Simulation summary

r2SCAN meta-GGA gives Sr₃Sc₄O₉ (R3) a conduction-band effective mass of 0.91 m_0.
HSE06 hybrid DFT gives HfTi₂PdNi₃P₄ (Pm) (at 4 GPa) a near-Fermi-level density of states (DOS, window half-width ≈ 0.4 eV) of 0.167 states/eV per atom.
r2SCAN meta-GGA predicts that Hf3Pd2Al3 (P-62m) (-3% uniaxial strain along [1-100], other dimensions held) has a near-Fermi-level density of states (DOS, window half-width ≈ 0.2 eV) of 0.512 states/eV per atom.
WC gives Ruddlesden–Popper K₃Cd₂F₇ (I4/mmm) a V/N of 17.7 Å³ per atom.
DFT-LDA gives Au₅Co (Cmmm) (spins ferromagnetic) a net magnetization of 0.27 μB per atom.
DFT (PBEsol) predicts that Nb5Ni3 (P4/mmm) has a near-Fermi-level density of states (DOS, window half-width ≈ 0.2 eV) of 0.836 states/eV per atom.
HSE12 gives B₄P₂AsSb (P3m1) a computed bandgap energy of 0.90 eV.
r2SCAN meta-GGA predicts that W₃Mo₄ (Fmm2) (at 2 GPa) has a near-Fermi-level density of states (DOS, window half-width ≈ 0.2 eV) of 0.519 states/eV per atom.
PET-OMat-S (machine-learned potential) gives scheelite-type lutetium orthoarsenate a V/N of 11.4 Å³ per atom. As measured, LuAsO4 (I41/amd) has a volume of 12.53 Å³/atom (diffraction).
PET-OMat-S (machine-learned potential) predicts that Sr₄Pd₂Au (R3̄m) (R-3m order with 50% unlike pairs) has an enthalpy of formation of -0.56 eV atom⁻¹.
rev-vdW-DF2 gives Ti₂NbGe₂ (P4/mbm) a near-Fermi-level density of states (DOS, window half-width ≈ 0.2 eV) of 0.519 states/eV per atom.
r2SCAN+rVV10 gives SiMnSe4 (C2/m) (+0.5% biaxial strain in the (100) plane) a computed bandgap energy of 0.00 eV.